| Formula | Symmetry | Case | experimental value | Method | Volume [Å³/atom] |
|---|---|---|---|---|---|
| W$_{3}$Si$_{2}$ | P4/mbm | +2% (001) biaxial strain | - | HISS+SOC | 14.3 |
| CuAg4Zn4 | I4/mmm | - | - | MACE-MPA-0 (machine-learned potential) | 15.7 |
| lithium cyanamide | I4/mmm | +0.5% (001) biaxial strain | unstrained Li2CN2 (I4/mmm): volume = 11.78 Å³/atom (diffraction) | r2SCAN | 11.8 |
| Cu$_{2}$Pd$_{5}$ | C2/m | - | - | r2SCAN | 14.1 |
| AgHg2GaS4 | I-42m | - | - | PET-MAD-S 1.6 (machine-learned potential) | 23.8 |
| PbCd$_{5}$S$_{4}$Se$_{2}$ | P3m1 | - | - | BEEF-vdW | 29.3 |
| selenium disulfide | P-3m1 | - | - | r²SCAN+D3(BJ) | 21.0 |
| Co$_{3}$Ge$_{2}$Se$_{2}$ | R-3m | - | - | PBEsol | 14.3 |
| CuPTe3 | #136 | (001) biaxial strain, ε = -1.5% | - | r2SCAN | 27.4 |
| Cd$_{3}$Zn$_{2}$STe$_{4}$ | Cm | pressurized to 1 GPa | - | r2SCAN | 29.7 |
| HgCd$_{3}$Se$_{2}$Te$_{2}$ | R3m | -1% (10-10) biaxial strain | - | r2SCAN | 31.8 |
| KRhSe$_{2}$ | R-3m | - | - | PBEsol | 22.3 |
| Ni2CoCuIn2 | P3m1 | -3% biaxial strain in the (0001) plane | - | PBEsol | 12.9 |
| NpCl3 | P63/m | +0.5% uniaxial strain along [0001] | unstrained NpCl3 (P63/m): volume = 25.36 Å³/atom (diffraction) | MACE-MPA-0 (machine-learned potential) | 25.9 |
| HoAs2O4Cl | P4/mmm | - | - | HSE06 | 13.9 |
| WNi$_{2}$ | Cmcm | -2% (001) biaxial strain | - | PBEsol | 11.7 |
| Cr$_{6}$IrRh | Pm-3 | +2% (001) biaxial strain | - | r2SCAN | 12.4 |
| Pt2CuAl | P4/mmm | - | - | PBEsol | 13.6 |
| UCr$_{2}$ | Fd-3m | - | - | optPBE-vdW | 15.1 |
| Ru$_{5}$Cu$_{2}$Ni | R-3m | - | - | PBEsol | 12.7 |
| VAu4 | C2/m | +3% biaxial strain in the (100) plane | - | HSE06 | 17.6 |
| IrPtRh$_{4}$Ni$_{2}$Al$_{8}$ | Imm2 | -3% [001] uniaxial strain | - | r2SCAN | 13.1 |
| rock-salt magnesium sulfide | - | - | volume = 17.61 Å³/atom (diffraction) | r2SCAN | 17.5 |
| VMo3S7Te | P3m1 | - | - | rev-vdW-DF2 | 18.4 |
| hexagonal WSi2 | P6222 | - | WSi2 (I4/mmm): volume = 13.48 Å³/atom (diffraction) | PET-MAD-S 1.6 (machine-learned potential) | 13.3 |
| CaRhCl$_{6}$ | R-3 | - | - | SevenNet-l3i5 (machine-learned potential) | 25.2 |
| Cd$_{3}$Hg$_{5}$S$_{4}$Se$_{4}$ | P3m1 | - | - | r2SCAN | 27.5 |
| MgCdGe | F-43m | - | - | LDA | 21.0 |
| LiAg$_{6}$Al | P4/mmm | - | - | PBEsol | 16.1 |
| Hf2Zr2S5Te3 | Pm | - | - | rev-vdW-DF2 | 25.6 |
| magnesium tungstate | I4$_{1}$/a | - | MgWO4 (P2/c): volume = 11.00 Å³/atom (diffraction) | r2SCAN | 10.9 |
| WMn$_{2}$B$_{4}$ | Immm | - | - | PBEsol | 8.4 |